AlIn2N3 (No. 71), fixed Sc2AlN3 cell | mBJ | theoretical VBM–CBM gap 2.6 eV
ZnSeO4 (No. 63) | DFT (PBE) | mean atomic volume 13 Å^3/atom
Ga3AlN4 (P3m1), at 20 GPa | DFT (PBEsol) | lattice parameter a 3.074 Å | lattice parameter c 9.985 Å | density 5.937 g/cm³ | avg. NN distance r_NN 1.870 Å | minimum first-shell distance around Al 1.843 Å | distance from aluminum to the furthest atom in its first coordination sphere 1.859 Å
GaLi3K2O4 (No. 14), +1.6% biaxial strain parallel to (001), zero out-of-plane strain | PET-OMat-S+D3(BJ) (machine-learned potential) | E_strain 2.730 meV/atom | average in-plane stress (σ_xx + σ_yy)/2 (tensile > 0) 2.140 GPa
Mn3SO6 (No. 146) | DFT (PBE) | net magnetic moment μ 0.5 μ_B/atom
Al2PAs (R3m) | DFT (PBE) | heat of formation -0.6 eV/atom
Ti2CN (No. 8) | PET-OMat-S (machine-learned potential) | heat of formation -1.4 eV/atom
InAlN2 (No. 8), +1.5% biaxial strain parallel to (001), zero out-of-plane strain | DFT (LDA) | theoretical VBM–CBM gap 1.1 eV; vs experimental value: Al0.5In0.5N (alloy, wurtzite, P63mc): optical gap 2.56 eV (film, sputtered on sapphire, degenerate n-type 10^20-10^21 cm-3, Burstein-Moss shifted)
Sn3CdO4, nanosheet, -2% in-plane uniaxial strain perpendicular to the shortest lattice vector | DFT (LDA) (remark: doubtful) | directional harmonic mean hole mass ⟨1/m_h*⟩⁻¹ 3.247 m_0
NaSnN (P63mc), -3% uniaxial strain along [0001] | PET-MAD-S 1.6 (machine-learned potential) | mean atomic volume 17 Å^3/atom; vs experimental value: unstrained NaSnN (P63mc): volume 17.44 Å³/atom (220 K, diffraction)
Al2Ga2P3As (No. 8), uniaxial strain ε = +1% along [001] | DFT (PBE) | distance from gallium to the furthest atom in its first coordination sphere 2.469 Å | average transverse strain -0.220 %
CdGeCl6, sheet | SCAN | ionization energy 8.1 eV